Computed values

| Formula | Space group | Case | Functional | Remark | Result | experimental value |
|---|---|---|---|---|---|---|
| ReCl3 | R-3m | S substituting for Cl (site 3 of 3), 1 in 18 | SOGGA11 | doubtful | calculated largest spacing between adjacent energy levels near the Fermi level 0.626 eV | - |
| Hf3VO8 | C2/m | neutral vacant oxygen site (site 1 of 3), supercell of 36 atoms | DFT (r2SCAN) | - | calculated largest spacing between adjacent energy levels near the Fermi level 1.524 eV; calculated occupied-unoccupied gap 0.000 eV | - |
| calcite-type FeBO3 | R-3c | neutral vacant iron site, supercell of 40 atoms | LAK | - | calculated largest spacing between adjacent energy levels near the Fermi level 0.891 eV; calculated occupied-unoccupied gap 0.891 eV | - |
| ordered Cd0.5Hg0.5Se0.75Te0.25 | P1 | neutral vacant selenium site (site 1 of 3), supercell of 32 atoms | N12-SX | - | calculated largest spacing between adjacent energy levels near the Fermi level 1.075 eV; calculated occupied-unoccupied gap 1.075 eV | - |
| MgCd2HgTe4 | I-4 | As substituting for Te, 1 in 16 | LC-ωPBE | doubtful | calculated largest spacing between adjacent energy levels near the Fermi level 4.265 eV; calculated occupied-unoccupied gap 4.265 eV; total spin magnetic moment of the cell 1 μB | - |
| BaSr2GaO4F | I4/mcm | P substituting for O, 1 in 16 | ωB97X | doubtful | calculated largest spacing between adjacent energy levels near the Fermi level 7.149 eV | - |
| SrY2Te4 | P2/m | neutral hydrogen at an interstitial site, supercell of 28 atoms | hybrid DFT (HSE06) | - | calculated largest spacing between adjacent energy levels near the Fermi level 1.442 eV; calculated occupied-unoccupied gap 0.000 eV | - |
| NaAg2AlF6 | R-3 | neutral hydrogen at an interstitial site, supercell of 30 atoms | r2SCAN+D3(BJ) | - | calculated largest spacing between adjacent energy levels near the Fermi level 1.324 eV; calculated occupied-unoccupied gap 0.485 eV | - |
| ordered Ga0.5Al0.5P0.5As0.5 | Pmm2 | neutral antisite gallium on the arsenic sublattice, supercell of 32 atoms | PBE0-1/3 | doubtful | calculated largest spacing between adjacent energy levels near the Fermi level 0.389 eV; total spin magnetic moment of the cell 0.500 μB; largest atomic spin magnetic moment 0.097 μB | - |
| monoclinic wolframite ScNbO4 | - | oxygen-site silicon (next to 2 Nb and 1 Sc), with 12.5% silicon | DFT-PBEsol | - | calculated largest spacing between adjacent energy levels near the Fermi level 1.594 eV; calculated occupied-unoccupied gap 0.744 eV | undoped ScNbO4 (monoclinic wolframite-type, P2/c): band gap 4.8 eV (powder, UV-vis diffuse reflectance) |
| Mg2AgF5 | Cmcm | - | r2SCAN+rVV10 | - | calculated largest spacing between adjacent energy levels near the Fermi level 2.740 eV; calculated occupied-unoccupied gap 2.740 eV | - |
| thortveitite-type Sc2Ge2O7 | C2/m | Ti substituting for Sc, 1 in 6 | DFT-PBEsol | - | calculated largest spacing between adjacent energy levels near the Fermi level 3.852 eV; calculated occupied-unoccupied gap 0.000 eV | - |
| K2ZnSi2O6 | C2221 | oxygen-site sulfur (site 4 of 4), 1 out of 24 | r2SCAN-L | - | calculated largest spacing between adjacent energy levels near the Fermi level 3.960 eV; calculated occupied-unoccupied gap 3.960 eV | - |
| LiNbO2 | P63/mmc | lithium-site manganese, with 5.56% manganese | hybrid DFT (HSE06) | - | calculated largest spacing between adjacent energy levels near the Fermi level 2.119 eV; calculated occupied-unoccupied gap 0.000 eV; total spin magnetic moment of the cell 4 μB; largest atomic spin magnetic moment 4.466 μB | - |
| chalcopyrite CuAlSe2 | I-42d | Sb substituting for Al, 1 in 8 | r2SCAN+rVV10 | - | calculated largest spacing between adjacent energy levels near the Fermi level 1.130 eV; calculated occupied-unoccupied gap 1.130 eV | undoped CuAlSe2 (chalcopyrite, I-42d): band gap 2.71 eV |
| Ag2SeO4 | Fddd | silver-site lithium, 1 out of 8 | CAM-B3LYP | - | calculated largest spacing between adjacent energy levels near the Fermi level 5.411 eV; calculated occupied-unoccupied gap 5.411 eV | - |
| CdAs2 | I4122 | cadmium-site iridium, 1 out of 8 | DFT (r2SCAN) | - | calculated largest spacing between adjacent energy levels near the Fermi level 0.268 eV; calculated occupied-unoccupied gap 0.000 eV | undoped CdAs2 (I4122): band gap 1.0 eV (approximate value, crystalline) |
| ordered Cd0.375Zn0.625S0.25Te0.75 | Cm | cadmium-site gold (next to 1 S and 3 Te), 1 out of 6 | hybrid DFT (HSE06) | - | calculated largest spacing between adjacent energy levels near the Fermi level 0.826 eV; calculated occupied-unoccupied gap 0.000 eV | - |
| H2MnOCl2 | Pnma | P substituting for O, 25% P | DSH | doubtful: the moment doesn't fit the electron count, so bands are partly filled on this k-mesh | calculated largest spacing between adjacent energy levels near the Fermi level 1.276 eV; calculated occupied-unoccupied gap 0.000 eV; total spin magnetic moment of the cell 19.67 μB; largest atomic spin magnetic moment 4.681 μB | - |
| In3GaSeS3 | Pm | Pb substituting for In (next to 1 In and 3 S), 1 in 12 | hybrid DFT (HSE06) | - | calculated largest spacing between adjacent energy levels near the Fermi level 1.002 eV; calculated occupied-unoccupied gap 0.560 eV; total spin magnetic moment of the cell 1 μB; largest atomic spin magnetic moment 0.185 μB | - |
| MgTiNb2O8 | C2 | neutral vacant niobium site (4-fold site), supercell of 24 atoms | DD-r2SCANH | - | calculated largest spacing between adjacent energy levels near the Fermi level 1.609 eV; total spin magnetic moment of the cell 5 μB; largest atomic spin magnetic moment 1.112 μB | - |
| SrGeN2 | P21/c | neutral lithium at an interstitial site, supercell of 32 atoms | DFT (LDA) | doubtful: the moment doesn't fit the electron count, so bands are partly filled on this k-mesh | calculated largest spacing between adjacent energy levels near the Fermi level 1.505 eV; calculated occupied-unoccupied gap 0.000 eV | - |
| corundum-type In2O3 | - | indium-site palladium, 1 out of 12 | hybrid DFT (HSE06) | - | calculated largest spacing between adjacent energy levels near the Fermi level 1.926 eV; calculated occupied-unoccupied gap 0.000 eV; total spin magnetic moment of the cell 1 μB; largest atomic spin magnetic moment 0.734 μB | undoped In2O3 (corundum type, R-3c): band gap 3.0 eV (approximate) |
| CaMg3O4 | Pmmm | oxygen-site sulfur (site 2 of 3), 1 out of 16 | HSEsol | - | calculated largest spacing between adjacent energy levels near the Fermi level 5.205 eV; calculated occupied-unoccupied gap 5.205 eV | - |
| AgAuS2 | P21/c | Se substituting for S (3-fold site), 3.12% Se | GW (G0W0 from r2SCAN) | - | calculated largest spacing between adjacent energy levels near the Fermi level 1.235 eV; calculated occupied-unoccupied gap 1.235 eV | - |
| Pb6SSeTe4 | P1 | lead-site tin (next to 2 S and 4 Te), 1 out of 18 | DFT (LDA) | - | calculated largest spacing between adjacent energy levels near the Fermi level 0.571 eV; calculated occupied-unoccupied gap 0.571 eV | - |
| BeAg2I4 | I-42m | iodine-site bromine, with 5% bromine | mTASK | - | calculated largest spacing between adjacent energy levels near the Fermi level 4.205 eV; calculated occupied-unoccupied gap 4.205 eV | - |
| YGaO3 | C2/c | - | hybrid DFT (HSE06) | - | calculated largest spacing between adjacent energy levels near the Fermi level 5.059 eV; calculated occupied-unoccupied gap 5.059 eV | - |
| Rb4CuSi2O7 | P-1 | neutral Rb interstitial, 28-atom cell | hybrid DFT (HSE06) | doubtful | calculated largest spacing between adjacent energy levels near the Fermi level 2.556 eV | - |
| half-Heusler TiIrAs | F-43m | - | ωB97X | - | calculated largest spacing between adjacent energy levels near the Fermi level 5.981 eV; calculated occupied-unoccupied gap 5.981 eV | - |
| CsTlCl2 | R3m | thallium-site cadmium, with 14.3% cadmium | HLE16 | - | calculated largest spacing between adjacent energy levels near the Fermi level 2.278 eV; calculated occupied-unoccupied gap 1.824 eV | - |
| Hg3ZrS2Cl6 | P21/c | mercury-site gold (site 1 of 2), 1 out of 6 | N12 | - | calculated largest spacing between adjacent energy levels near the Fermi level 1.657 eV; calculated occupied-unoccupied gap 0.000 eV | - |